First-principles data

At the r²SCAN level, Th₅Ir₂In₄ (Pbam) shows a ΔHf of -0.69 eV per atom.
According to GGA-PBE, YBO₃ (P2₁/c) has a ΔHf of -3.01 eV per atom.
According to GGA-PBE, ScTaGa (P4/nmm) has a ΔHf of -0.38 eV per atom.
At the r2SCAN+rVV10 level, TlAuCl₂ (Pnma) shows a ΔHf of -0.77 eV per atom.
According to r²SCAN, LiGaSi (P6₃mc) has a ΔHf of -0.25 eV per atom.
According to r²SCAN, ReIr₄Be₄Si (R3m) has a ΔHf of -0.50 eV per atom.
At the r²SCAN level, Ti3NbC4 (I4/mmm) shows a ΔHf of -0.93 eV per atom.
At the r²SCAN level, SrP (P-62m) shows a ΔHf of -1.25 eV per atom.
According to GGA-PBE, CaLu₂MgO₅ (Cmcm) has a ΔHf of -3.14 eV per atom.
According to GGA-PBEsol, Na₂LaSiO₄F (I4/mcm) has a ΔHf of -2.89 eV per atom.
According to GGA-PBE, NaGdF₄ (P3) has a ΔHf of -3.63 eV per atom. Measurements on NaGdF4 (alloy, P-6) find a formation enthalpy of -2306 kJ/mol (298 K, oxide melt solution calorimetry).
At the PBE+U level, Li₃Fe₂O₅ (C2/m) shows a ΔHf of -1.86 eV per atom.
At the r2SCAN0 level, Fe2P-type BaCl₂ shows a ΔHf of -3.01 eV per atom. When BaCl2 (Pnma) is measured, the formation enthalpy is -2.966 eV/atom (298 K, experimental value from the JANAF tables).
At the HSE level, CuZn2AlSe4 (I-42m) shows a ΔHf of -0.84 eV per atom.
At the r2SCAN+rVV10 level, CsVWCl₇ (P4₂/mmc) shows a ΔHf of -1.56 eV per atom.
According to r²SCAN, Sr3VN3 (Cmcm) has a ΔHf of -1.10 eV per atom.
At the GGA-PBE level, K₂ZrP₂ (Ibam) shows a ΔHf of -0.72 eV per atom.
According to r2SCAN+rVV10, La2PBr2 (R-3m) has a ΔHf of -2.07 eV per atom.
At the GGA-PBE level, double perovskite Ca₂FeMoO₆ shows a ΔHf of -2.30 eV per atom.
At the vdW-DF-cx level, RhTeI (P6₃mc) shows a ΔHf of -0.29 eV per atom.
At the rev-vdW-DF2 level, Cu₅Te₃ (R-3m) shows a ΔHf of 0.07 eV per atom.
According to r²SCAN, Sb₂O₃ (Iba2) has a ΔHf of -1.38 eV per atom. When Sb2O3 (β, cubic, Fd-3m) is measured, the formation enthalpy is -721 kJ/mol.
At the r²SCAN level, Mg₂CoH₇ (Fm-3m) (non-spin-polarized) shows a ΔHf of -0.10 eV per atom.
According to GGA-PBE, LiMn₆Ge₄Si₂ (P6/mmm) has a ΔHf of -0.21 eV per atom.